{"formula": "PHF2", "sg": "P21/m, #11", "xc": "r2SCAN+rVV10", "volume per atom [A^3/atom]": 14.5}
{"formula": "KPHF5", "sg": "P4/nmm, #129", "xc": "r2SCAN", "volume per atom [A^3/atom]": 14.9}
{"formula": "Nd2SbTe3", "sg": "P42/nmc, #137", "xc": "r2SCAN+rVV10", "volume per atom [A^3/atom]": 30.1}
{"formula": "LuY2Tc", "sg": "Pnma, #62", "xc": "r2SCAN", "volume per atom [A^3/atom]": 26.2}
{"formula": "BiBrF2", "sg": "Pmmn, #59", "xc": "vdW-DF-cx", "volume per atom [A^3/atom]": 22.3}
{"formula": "CsCl-type LiHg", "sg": "Pm-3m", "xc": "r2SCAN", "volume per atom [A^3/atom]": 17.9, "experiment": "volume 17.76 Å³/atom (diffraction)"}
{"formula": "LiScPt", "sg": "F-43m, #216", "xc": "PBE", "volume per atom [A^3/atom]": 20.0}
{"formula": "SrPdN", "sg": "P42/mmc, #131", "xc": "r2SCAN", "volume per atom [A^3/atom]": 18.7}
{"formula": "VNiSb", "sg": "P63/mmc", "case": "no spin", "xc": "r2SCAN", "volume per atom [A^3/atom]": 14.6}
{"formula": "Ca5Pt3", "sg": "I4/mcm", "xc": "r2SCAN", "volume per atom [A^3/atom]": 24.2}
{"formula": "YZrTaO6", "sg": "Cc, #9", "xc": "r2SCAN", "volume per atom [A^3/atom]": 12.0}
{"formula": "Ca2La3Ge3", "sg": "P63/mcm", "xc": "r2SCAN+rVV10", "volume per atom [A^3/atom]": 29.0}
{"formula": "Lu2MgRh", "sg": "Fm-3m, #225", "xc": "r2SCAN+rVV10", "volume per atom [A^3/atom]": 20.8}
{"formula": "RbNa2Bi", "sg": "Pmmn, #59", "xc": "r2SCAN+rVV10", "volume per atom [A^3/atom]": 37.2}
{"formula": "LiMgCd2", "sg": "I4/mmm, #139", "xc": "PBE", "volume per atom [A^3/atom]": 20.3}
{"formula": "YTeCl", "sg": "Pmmn, #59", "xc": "r2SCAN", "volume per atom [A^3/atom]": 34.5}